According to GGA-PBE, Ba2PbSnO6 (space group P4/mmm) (remark: doubtful) has a mean density of states in a window of roughly ±0.2 eV centred on EF of 0.041 states/eV per atom.
According to AM05, tetragonal Sr2NbTiO6 (space group P4/mmm) (shear strain of +1.5% between the [110] and [001] directions) has a calculated band-gap energy of 0.00 eV.
At the rev-vdW-DF2 level, Sn4S2SeTe (space group Pm) (+1% biaxial strain in the (100) plane) shows a largest S–ligand distance in the first coordination shell of 2.725 Å and a lattice strain Δd/d0 of the (100) planes of -1.181 %.
According to PBE+U, TiVO4 (space group Cmmm) (+0.8% biaxial strain in the (100) plane) has a net spin moment of 0.17 Bohr magnetons per atom.
According to Tersoff (force field), B3 zinc oxide (under biaxial strain of +2% in the (111) plane) (remark: without LO-TO splitting) has an ω_max(Γ) of 642 cm⁻¹. As measured, ZnO (P63mc) has a highest zone-centre phonon of 552 cm⁻¹ (the silent B1 mode, at 10 K, by inelastic neutron scattering, on a single crystal).
At the LDA level, hexagonal BiVSe4 (space group P-6m2) shows a net spin moment of 0.14 Bohr magnetons per atom.
At the r²SCAN level, orthorhombic VNb2TaO8 (space group Cmm2) (under biaxial strain of -0.5% in the (001) plane) shows an average volume per atom of 11.5 Å^3/atom.
At the r²SCAN level, Ta6GeSi (space group Pm-3) shows an average volume per atom of 16.8 Å^3/atom.